First-principles data

| Compound | Space group | System | Method | Remark | Result | lab value |
|---|---|---|---|---|---|---|
| Mg₃Cu₂In | P4/mmm | (001) biaxial strain, ε = +1.5% | HSE06 | - | calculated E_gap 0.00 eV | - |
| gamma-Si3N4 | Fd-3m | +1% biaxial strain in the (111) plane | HSE06 | - | cell length a 7.757 angstrom; density 3.993 g/cc; nearest-neighbor distance averaged over all atoms 1.808 angstrom; distance from silicon to the closest atom in its first coordination shell 1.770 angstrom; largest Si–ligand distance in the first coordination shell 1.884 angstrom; out-of-plane strain ε⊥ for the (111) orientation -0.224 % | unstrained Si3N4 (γ, Fd-3m): a = 7.8 Å (powder, X-ray diffraction); unstrained Si3N4 (γ, spinel, Fd-3m): density = 4.03 g/cm³ |
| HfPtZn₂ | Fm3̄m | - | MACE-MPA-0 (machine-learned potential) | without LO-TO splitting | top zone-centre optical mode 183 1/cm | - |
| K₂CrOCl₅ | Cm | - | HSE06 | - | calculated E_gap 2.37 eV | - |
| Ta2AuAl | P4/mmm | - | HSEsol | - | electronic density of states near the Fermi level (within about 0.2 eV) 0.435 states/eV per atom; Fermi-surface average of vF 4.794 10⁵ m/s; isotropic shear modulus μ (Hill approximation) 84.61 GPa; VRH-averaged elastic modulus E 222.2 GPa; stiffness matrix element C11 370.4 GPa; stiffness matrix element C12 88.19 GPa | - |
| CdSnGe2O6 | R3 | - | r²SCAN+rVV10 | - | enthalpy of formation -1.61 eV atom⁻¹ | - |
| Ti₃Si | Pm3̄n | - | PET-OMat-S (machine-learned potential) | - | lowest optical phonon frequency at Γ (imaginary shown as negative) 154.6 1/cm | - |
| ordered La₂PtSi₀.₅Ge₂.₅ | Fmm2 | - | PBEsol | - | compression modulus 92 GPa | - |
| wurtzite BP | - | -3.6% strain along [0001], no Poisson relaxation | r²SCAN | - | lowest optical phonon frequency at Γ (imaginary shown as negative) 212.1 1/cm; relative permittivity εr (electronic contribution, averaged over directions) 8.662; orientationally averaged refractive index in the long-wavelength limit 2.943; signed birefringence (nε − nω) 0.028 | unstrained BP (F-43m): refractive index = 2.98 (single crystal, Brewster angle at 778 nm); unstrained BP (zinc-blende, F-43m): electronic permittivity = 8.2 |
| GaBr₂I | P6₃/mmc | (112̄0) biaxial strain, ε = -1% | WC | - | strain energy per atom 0.258 meV per atom; mean in-plane stress σ∥ (positive = tensile) -0.110 GPa | - |
| L12 TiIr₃ | - | (111) biaxial strain, ε = +1% | MACE-MPA-0 (machine-learned potential) | without LO-TO splitting | top zone-centre optical mode 183 1/cm | - |
| MnFe₂Ga₃ | Cmmm | - | MACE-MPA-0 (machine-learned potential) | - | enthalpy of formation -0.12 eV atom⁻¹ | - |